Computed values

Cu2 O3 (space group R-3c, rhombohedral) by r²SCAN+U => maximum on-site magnetic moment 0.88 μB, magnetization 0.00 T, FM stabilisation energy against the most favourable competing order -99 meV per magnetic atom
Cu2Ga2TaSe5 (space group R-3m) by r²SCAN+rVV10 => maximum on-site magnetic moment 0.33 μB, magnetization 0.00 T, absolute value of the spin polarization at EF 0.00 %, FM stabilisation energy against the most favourable competing order -5 meV per magnetic atom
Ir1 O5 V2 (space group Cc, monoclinic) by r²SCAN+U => maximum on-site magnetic moment 1.42 μB, magnetization 0.42 T, FM stabilisation energy against the most favourable competing order 11 meV per magnetic atom
CoHfSnO6 (space group P212121) by r²SCAN+U+rVV10 => maximum on-site magnetic moment 0.95 μB, magnetization 0.00 T, FM stabilisation energy against the most favourable competing order -3 meV per magnetic atom
Ni3 O4 Zn1 (space group I4/mmm, tetragonal) by r²SCAN+U => maximum on-site magnetic moment 1.66 μB, magnetization 0.00 T, FM stabilisation energy against the most favourable competing order -99 meV per magnetic atom
Cr1 Mn3 Ti1 Zr1 (space group P6_3mc, hexagonal) by DFT (r2SCAN) => maximum on-site magnetic moment 2.98 μB, magnetization 0.47 T, absolute value of the spin polarization at EF 3 %
Fe1 Ge1 Pd1 S4 Sn1 (space group P-1, triclinic) by r²SCAN+rVV10 => maximum on-site magnetic moment 3.31 μB, magnetization 0.00 T, absolute value of the spin polarization at EF 0.00 %, FM stabilisation energy against the most favourable competing order -22 meV per magnetic atom
Cr1 Mn1 O4 (space group Cmmm, orthorhombic) by r²SCAN+U => maximum on-site magnetic moment 2.67 μB, magnetization 1.03 T, absolute value of the spin polarization at EF 100 %, FM stabilisation energy against the most favourable competing order 4.5 meV per magnetic atom [measured: Mn0.5Cr0.5O2 (alloy, orthorhombically distorted rutile, CaCl2 type, Pnnm): saturation moment per atom 0.107 μB]
Cu1 O6 V2 Zn1 (space group C2, monoclinic) by r²SCAN+U (remark: the magnetic order is undecided) => maximum on-site magnetic moment 0.81 μB, magnetization 0.11 T
Al6 Ni2 O11 (space group P-3, trigonal) by r²SCAN+U => maximum on-site magnetic moment 1.64 μB, magnetization 0.00 T, FM stabilisation energy against the most favourable competing order -66 meV per magnetic atom
TiVO2 (space group P-6) by hybrid DFT (HSE06) => maximum on-site magnetic moment 1.70 μB, magnetization 0.28 T
Al2 Fe1 Sb3 (space group P3m1, trigonal) by DFT (r2SCAN) => maximum on-site magnetic moment 3.41 μB, magnetization 0.00 T, FM stabilisation energy against the most favourable competing order -195 meV per magnetic atom
Hf1 Mg1 Mn2 (space group P3, trigonal) by DFT (r2SCAN) => maximum on-site magnetic moment 3.51 μB, magnetization 0.00 T, absolute value of the spin polarization at EF 0.00 %
Co2 Fe11 Rh3 (space group Pm-3m, cubic) by DFT (r2SCAN) => maximum on-site magnetic moment 3.10 μB, magnetization 2.24 T, absolute value of the spin polarization at EF 44 %, FM stabilisation energy against the most favourable competing order 131 meV per magnetic atom
Ni4N (space group Pm-3m) by DFT (PBEsol) => maximum on-site magnetic moment 0.64 μB, magnetization 0.32 T, absolute value of the spin polarization at EF 40 %, FM stabilisation energy against the most favourable competing order 33 meV per magnetic atom
Ti5W3In2 (space group P4/mmm) by DFT (r2SCAN) (remark: the magnetic order is undecided) => maximum on-site magnetic moment 0.14 μB, magnetization 0.02 T, absolute value of the spin polarization at EF 0.00 %, FM stabilisation energy against the most favourable competing order 3 meV per magnetic atom
As3 Cr3 La1 (space group Pnma, orthorhombic) by r²SCAN+rVV10 => maximum on-site magnetic moment 3.27 μB, magnetization 0.00 T, absolute value of the spin polarization at EF 0.00 %, FM stabilisation energy against the most favourable competing order -115 meV per magnetic atom
O5 Sr3 V1 (space group P4/nbm, tetragonal) by r²SCAN+U => maximum on-site magnetic moment 0.75 μB, magnetization 0.00 T, FM stabilisation energy against the most favourable competing order -11 meV per magnetic atom
Ca1 Mn1 P2 Zn1 (space group P3m1, trigonal) by DFT (r2SCAN) => maximum on-site magnetic moment 3.88 μB, magnetization 0.00 T, FM stabilisation energy against the most favourable competing order -212 meV per magnetic atom
Fe1 Mg1 Ni1 Se4 Sn1 (space group P4mm, tetragonal) by r²SCAN+rVV10 => maximum on-site magnetic moment 2.59 μB, magnetization 0.01 T, absolute value of the spin polarization at EF 1 %, FM stabilisation energy against the most favourable competing order -131 meV per magnetic atom
9R-BaRuO3 by DFT (r2SCAN) (remark: the magnetic order is undecided) => maximum on-site magnetic moment 0.87 μB, magnetization 0.11 T, absolute value of the spin polarization at EF 93 % [measured: BaRuO3 (3C cubic perovskite, Pm-3m): saturation moment per atom 0.16 μB]
O7 Re2 Tc1 (space group I-4m2, tetragonal) by DFT (r2SCAN) => maximum on-site magnetic moment 1.50 μB, magnetization 0.10 T, absolute value of the spin polarization at EF 33 %, FM stabilisation energy against the most favourable competing order -50 meV per magnetic atom
Fe17 K13 O32 (space group I-4, tetragonal) by r²SCAN+U => maximum on-site magnetic moment 3.82 μB, magnetization 0.06 T, FM stabilisation energy against the most favourable competing order -325 meV per magnetic atom
CuOs2O6 (space group Immm) by r²SCAN+U => maximum on-site magnetic moment 0.85 μB, magnetization 0.00 T, absolute value of the spin polarization at EF 0.00 %, FM stabilisation energy against the most favourable competing order -55 meV per magnetic atom